DFT results

HSE06@PBE run on chalcopyrite silver gallium telluride finished: calculated band gap = 1.07 eV [lab value: band gap = 1.32 eV (chalcopyrite, 298 K, direct)]
DFT-LDA run on FeSe, sheet, +1.5% biaxial strain in its plane (remark: doubtful) finished: work function = 4.40 eV
GGA-PBE run on orthorhombic Zr2PbBaO6 [Pmm2, No. 25], +3% biaxial strain in the (010) plane finished: longest distance from Ba to its first shell of neighbours = 3.244 Å, strain normal to the (010) plane = -1.817 %
GGA-PBEsol run on SnSi4C5 [Cm], +0.5% uniaxial strain along [010] finished: lattice constant a = 10.52 Å, lattice constant b = 3.182 Å, lattice constant c = 7.778 Å, density = 4.269 g/cm³, mean distance to the nearest neighbour = 1.905 Å, shortest distance from C to its first shell of neighbours = 1.856 Å
SevenNet-0 (machine-learned potential) run on cubic sodium selenoantimonate, +1.2% biaxial strain in the (001) plane finished: energy relative to the unstrained cell = 0.762 meV/atom, mean in-plane stress, positive in tension = 0.379 GPa
PET-OMat-S (machine-learned potential) run on MgZnSSe [P3m1], +3% biaxial strain in the (0001) plane finished: energy relative to the unstrained cell = 12.03 meV/atom, mean in-plane stress, positive in tension = 2.618 GPa
Stillinger-Weber (force field) run on 10H-zinc sulfide [P6_3mc, No. 186], -1% uniaxial strain along [1-100] finished: volume = 19.7 Å³ per atom [lab value: unstrained ZnS (10-layer polytype, P63mc): volume = 19.76 Å³/atom (diffraction)]
PBEsol+D3 run on t-tellurium, +0.8% uniaxial strain along [11-20] finished: calculated band gap = 0.00 eV [lab value: unstrained Te (hexagonal, P3121): band gap = 0.33 eV]
PBE+D3(BJ) run on epsilon-V2LiO5 finished: lattice constant a = 3.590 Å, lattice constant b = 11.26 Å, lattice constant c = 4.615 Å, density = 3.362 g/cm³, mean distance to the nearest neighbour = 1.772 Å
GGA-PBEsol run on w-boron nitride [P6_3mc, No. 186], +2% uniaxial strain along [11-20] finished: lowest optical phonon at the zone centre (negative if imaginary) = 465.4 cm⁻¹, mean electronic relative permittivity = 4.658 [lab value: unstrained BN (F-43m): electronic permittivity = 4.5]
DFT-LDA run on trigonal Al4In2N5Sb [P3m1, No. 156], +2% biaxial strain in the (0001) plane, other dimensions held finished: density of states within about 0.4 eV of the Fermi level = 0.124 states/eV per atom, energy relative to the unstrained cell = 11.49 meV/atom, mean in-plane stress, positive in tension = 6.253 GPa
GGA-PBEsol run on hexagonal Al3Ir [P-6m2, No. 187] finished: density = 7.469 g/cm³, mean distance to the nearest neighbour = 2.622 Å, lattice constant a = 2.887 Å, lattice constant c = 8.414 Å, shortest distance from Ir to another atom = 2.558 Å
GGA-PBE run on tetragonal Cd4YPO4 [P4/mmm, No. 123], +2.4% biaxial strain in the (001) plane finished: lattice constant a = 4.769 Å, lattice constant c = 7.684 Å, density = 6.019 g/cm³, mean distance to the nearest neighbour = 2.321 Å, shortest distance from O to its first shell of neighbours = 2.216 Å, longest distance from O to its first shell of neighbours = 2.386 Å
DFT-LDA run on hexagonal CsMgCl3 [P63/mmc], -1.5% biaxial strain in the (0001) plane finished: energy relative to the unstrained cell = 2.664 meV/atom, mean in-plane stress, positive in tension = -1.197 GPa
HSE06@PBE run on β-indium monoselenide [P6_3/mmc, No. 194] finished: calculated band gap = 0.98 eV [lab value: band gap = 1.27 eV (300 K, optical absorption)]
PET-OMat-S (machine-learned potential) run on rhombohedral ordered AlAs0.5Sb0.5 [R3m, No. 160], at 2 GPa finished: bulk modulus = 65 GPa